First-principles data

TiHfC2 in R-3m / DFT (LDA) / density of states within about 0.2 eV of the Fermi energy 0.149 states/eV per atom / free-carrier plasma energy averaged over all directions 3.517 eV / basal-plane Drude plasma energy ħω_p 3.450 eV / c-axis Drude plasma frequency 3.647 eV / ⟨ρλ⟩ (orientational average) 25.98 10⁻¹⁶ Ω m² / ρλ perpendicular to the c-axis 27.68 10⁻¹⁶ Ω m²
Ti<sub>6</sub>PdPt in Pm-3, no. 200, (110) plane strained biaxially by +2.25% / HISS / density of states within about 0.2 eV of the Fermi energy 0.726 states/eV per atom / elastic strain energy 8.234 meV atom⁻¹ / average in-plane stress (tensile positive) 3.571 GPa
Ti<sub>2</sub>SSe<sub>3</sub> in Pm, no. 6 / rev-vdW-DF2 / density of states within about 0.2 eV of the Fermi energy 0.261 states/eV per atom
HfPt<sub>2</sub>Se<sub>5</sub>Te in P3m1, no. 156, under biaxial strain of -2.4% in the (0001) plane, other dimensions fixed / rVV10 / density of states within about 0.2 eV of the Fermi energy 0.164 states/eV per atom / elastic strain energy 15.07 meV atom⁻¹ / average in-plane stress (tensile positive) -4.320 GPa
RhPtSi in F-43m, no. 216 / DFT-r2SCAN / density of states within about 0.2 eV of the Fermi energy 0.317 states/eV per atom / ⟨v<sub>F</sub>⟩ 9.284 10⁵ m/s / isotropic shear modulus μ (Hill approximation) 84.87 GPa / aggregate Young's modulus Y (VRH) 227.0 GPa / elastic stiffness constant C<sub>11</sub> 438.2 GPa / elastic stiffness constant C<sub>12</sub> 130.3 GPa
aluminium monoselenide (AlSe) in Fm-3m, no. 225 / rev-vdW-DF2 / density of states within about 0.2 eV of the Fermi energy 0.461 states/eV per atom / ⟨v<sub>F</sub>⟩ 8.334 10⁵ m/s / energy per atom referenced to the R3m structure 263.3 meV atom⁻¹
epsilon-triiron nitride / r²SCAN+rVV10 / density of states within about 0.2 eV of the Fermi energy 0.593 states/eV per atom / spin polarization near the Fermi level -33.15 % / highest spin magnetic moment among all atomic sites 2.411 Bohr magnetons [expt.: ordered moment 2 μB (powder, for Fe, SQUID magnetometry)]
Co<sub>2</sub>FeAl in Fm-3m, no. 225, (001) plane strained biaxially by -1% / LDA (VWN) / density of states within about 0.2 eV of the Fermi energy 0.363 states/eV per atom / ⟨v<sub>F</sub>⟩ 4.891 10⁵ m/s / spin polarization near the Fermi level 23.84 % / highest spin magnetic moment among all atomic sites 2.648 Bohr magnetons [expt.: CoFe0.5Al0.5 (Pm-3m): ordered moment 2.68 μB (film, 10 nm, for Fe, 300 K, XMCD sum rules)]
NiPt<sub>3</sub>Co<sub>4</sub> in C222, no. 21 / optPBE-vdW / density of states within about 0.2 eV of the Fermi energy 1.195 states/eV per atom / spin polarization near the Fermi level -68.48 % / highest spin magnetic moment among all atomic sites 1.830 Bohr magnetons
TiV<sub>2</sub>Mo in Fm-3m, no. 225, fixed TiNb<sub>2</sub>Mo cell / DFT-PBEsol / density of states within about 0.2 eV of the Fermi energy 1.867 states/eV per atom / ⟨v<sub>F</sub>⟩ 3.106 10⁵ m/s / spin polarization near the Fermi level -14.21 % / highest spin magnetic moment among all atomic sites 0.438 Bohr magnetons
Hf<sub>4</sub>ZnAlO<sub>2</sub> in P-6m2, no. 187 / DFT-PBEsol (remark: doubtful: it relaxed to a cell whose proportions differ from the given one's by over 8%) / density of states within about 0.2 eV of the Fermi energy 0.727 states/eV per atom / isotropic shear modulus μ (Hill approximation) 56.82 GPa / aggregate Young's modulus Y (VRH) 151.4 GPa / elastic stiffness constant C<sub>11</sub> 226.0 GPa / elastic stiffness constant C<sub>12</sub> 77.20 GPa / elastic stiffness constant C<sub>13</sub> 137.1 GPa
MoFe3Si2 in P4/mmm, +1.6% uniaxial strain along [001], other dimensions held / MS-B86bl / density of states within about 0.2 eV of the Fermi energy 0.443 states/eV per atom / elastic strain energy 3.936 meV atom⁻¹ / uniaxial normal stress (compression negative) 7.106 GPa
Zr<sub>3</sub>CoZn<sub>2</sub> in P4/mmm, no. 123 / DFT-PBEsol (remark: not the ground state; doubtful) / density of states within about 0.2 eV of the Fermi energy 0.618 states/eV per atom
CaLa<sub>2</sub>Te<sub>3</sub> in P-3m1, no. 164, +5.4% shear deformation between [0001] and [1-100] / OFR2 / density of states within about 0.2 eV of the Fermi energy 0.460 states/eV per atom / elastic strain energy 13.67 meV atom⁻¹ / shearing stress (τ) 2.534 GPa
Ru<sub>2</sub>CoAl<sub>4</sub> in R-3m, no. 166, under uniaxial strain of +2% in the [11-20] direction / BLYP / density of states within about 0.2 eV of the Fermi energy 0.503 states/eV per atom
YPt<sub>3</sub>Ge in P4mm, no. 99 / DFT-PBEsol / density of states within about 0.2 eV of the Fermi energy 0.419 states/eV per atom / isotropic shear modulus μ (Hill approximation) 52.14 GPa / aggregate Young's modulus Y (VRH) 138.1 GPa / elastic stiffness constant C<sub>11</sub> 207.1 GPa / elastic stiffness constant C<sub>12</sub> 101.3 GPa / elastic stiffness constant C<sub>13</sub> 88.42 GPa
Nb<sub>2</sub>MnRu in Fm-3m, no. 225 / rMS-RPBEl (remark: doubtful) / density of states within about 0.2 eV of the Fermi energy 0.735 states/eV per atom
BaMgPd<sub>2</sub>Zn<sub>2</sub> in P-3m1, no. 164, (11-20) plane strained biaxially by +0.5% / r²SCAN+SOC / density of states within about 0.2 eV of the Fermi energy 0.409 states/eV per atom / elastic strain energy 0.203 meV atom⁻¹ / average in-plane stress (tensile positive) 0.350 GPa
LaRh2Pt3 in Cmmm / HSEsol / density of states within about 0.2 eV of the Fermi energy 0.528 states/eV per atom
Sc<sub>2</sub>Cu<sub>3</sub>Zn in P-3m1, no. 164, fixed Sc<sub>2</sub>Ir<sub>3</sub>Zn cell / SG4 / density of states within about 0.2 eV of the Fermi energy 0.619 states/eV per atom
NbNiSn in F-43m, at 4.5 GPa / r²SCAN+rVV10 / density of states within about 0.2 eV of the Fermi energy 1.087 states/eV per atom / ⟨v<sub>F</sub>⟩ 2.510 10⁵ m/s
V<sub>5</sub>Pd in Cmmm, no. 65, under uniaxial strain of -2.25% in the [001] direction / r²SCAN+rVV10 / density of states within about 0.2 eV of the Fermi energy 0.826 states/eV per atom / elastic strain energy 4.778 meV atom⁻¹ / uniaxial normal stress (compression negative) -5.169 GPa
GeSnS<sub>3</sub>Te in P3m1, no. 156 / SCAN+rVV10 / density of states within about 0.2 eV of the Fermi energy 0.325 states/eV per atom
Y<sub>4</sub>Au<sub>3</sub>Li in P4/mmm, no. 123 / PBEsol+SOC / density of states within about 0.2 eV of the Fermi energy 0.673 states/eV per atom